Calculated properties

- (112̄0)-oriented CuPt-ordered AsGa₂Sb surface, film thickness 8.3 Å: revPBE (remark: doubtful: it includes the strain energy of another functional's geometry) surface energy 0.36 J/m²
- OSZn₂ (space group P4/mmm): AM05 calculated band gap 0.00 eV; vs measured: ZnO0.5S0.5 (alloy): band gap 2.6 eV (film)
- HfSe₂ (space group P3̄m1), with -0.5% equibiaxial strain applied parallel to (0001): HSE06 calculated widest gap near the Fermi level 0.881 eV, calculated gap between filled and empty levels 0.881 eV; vs measured: unstrained HfSe2 (P-3m1): band gap 1.1 eV
- AlNbRu₂ (space group Fm3̄m), point defect Al_Ru⁰, 32-atom supercell, elemental reference states: r2SCAN formation energy 1.69 eV
- (100)-oriented Ag₃Al surface (space group Pmmn), film thickness 4.6 Å: r2SCAN (remark: doubtful) density of states within about 0.2 eV of the Fermi level 0.455 states/eV per atom
- (110)-oriented beta-Co surface, film thickness 7.4 Å: PBEsol work function 4.48 eV; vs measured: Co (fcc, Fm-3m): work function 5 eV
- C₄GeSi₅ (space group Cm): AM05 density of states within about 0.4 eV of the Fermi level 0.088 states/eV per atom
- Ag₂Li₃ (space group P4/mmm): PBE+D4 density of states within about 0.2 eV of the Fermi level 0.315 states/eV per atom
- Hf3ZnN (space group Cmcm), neutral Hf vacancy (14-fold site), 30-atom cell: revPBE density of states within about 0.4 eV of the Fermi level 0.615 states/eV per atom
- PdSe2 (space group Pa-3), (010) surface, 9.4 Å film: revPBE work function 4.52 eV; vs measured: PdSe2 (puckered pentagonal layered, Pbca): work function 4.88 eV (film, 20 layers, Kelvin probe force microscopy)
- (100)-oriented PbFCl-type BaClH surface, film thickness 6.6 Å: rSCAN electron affinity 1.09 eV
- SnGe7 (space group Pmm2), neutral Sn-on-Ge antisite (site 3 of 7), 32-atom cell, Sn-rich: MACE-MPA-0 (machine-learned potential) formation energy 0.29 eV
- H₂TiZr (space group Pmmm), point defect Mn_Ti, 1 out of 8: r2SCAN density of states within about 0.4 eV of the Fermi level 0.460 states/eV per atom, spin polarisation near the Fermi level -3.49 %, net spin moment of the cell 2.985 μB, largest spin moment on one atom 3.327 μB
- (111)-oriented c-Si surface, 12.6 Å film with H-terminated surfaces: r2SCAN ionization energy 4.89 eV
- (101̄0)-oriented MoN₂Ti surface (space group P3̄m1), film thickness 7.4 Å: r2SCAN work function 4.24 eV
- Zr2Ti3N5 (space group R-3m), P substituting for N (site 3 of 3), 20% P: PW91 density of states within about 0.4 eV of the Fermi level 0.447 states/eV per atom